DFT results

Within DFT (PBEsol), a 2D slab of Sn2GeCdO4 is found to have an avg. NN distance rNN of 2.092 Å, an out-of-plane distance between the outermost atoms of 2.217 Å, an a of 4.194 Å and a mean distance between the cadmium site and the 4 closest atoms of 2.178 Å.
Within DFT (PBEsol), GdYTe2 in P-6m2, No. 187 is found to have a volume per atom of 28.8 Å3/atom.
Within DFT (PBEsol), Ga2AlAs2Sb in I-4m2 (+1% biaxial strain in the (001) plane, other dimensions held) is found to have an energy difference ΔE with respect to the unstrained lattice of 2.174 meV atom⁻¹ and an average in-plane normal stress (+ tensile, − compressive) of 1.392 GPa.
BaPbTi2O6 in Pmm2, No. 25 ((001) biaxial strain, ε = -1.5%) was studied in DFT (PBEsol), where its longest center-to-vertex distance in the Ba coordination polyhedron equals 3.031 Å and its out-of-plane strain ε⊥ for the (001) orientation equals 3.447 %.
C14 TaMn2 ((0001) biaxial strain, ε = -1.6%) was studied in DFT (PBEsol) (remark: without LO-TO splitting), where its ω_max(Γ) equals 342 cm⁻¹.
Within DFT (PBE), Al2B3N4P in Imm2, No. 44 (applied [001]–[100] shear of +3.38%) (remark: without LO-TO splitting) is found to have an ω_max(Γ) of 1000 cm⁻¹.
Within DFT (PBEsol), cubic perovskite yttrium orthoaluminate is found to have a softest optical mode frequency at q = 0 (negative if unstable) of -83.89 cm⁻¹ and a relative permittivity εr (electronic contribution, averaged over directions) of 4.682. In experiments on YAlO3 (orthorhombic distorted perovskite (Pbnm), Pnma), the electronic permittivity is 3.625 (single crystal, along b, 300 K, spectroscopic ellipsometry).
Ag5CuIn2 in Pm, No. 6 was studied in PBE+D3(BJ), where its computed energy band gap equals 0.00 eV.
NaCoO2 in Pmmn was studied in DFT (PBE), where its magnetic moment equals 0.50 μ_B/atom.
Within MACE-MPA-0 (machine-learned potential), CSiO4 in P-6m2, No. 187 (remark: without LO-TO splitting) is found to have an ω_max(Γ) of 1308 cm⁻¹.
PbAl2SnO6 in R32, No. 155 (at p = 7.5 GPa) was studied in RPBE, where its computed energy band gap equals 0.00 eV.
ruthenium monosilicide in Fm-3m, No. 225 was studied in DFT (PBEsol), where its formation enthalpy equals 0.01 eV/atom. Experimentally, RuSi (phase not stated) has a formation enthalpy of -67 kJ/mol (298 K).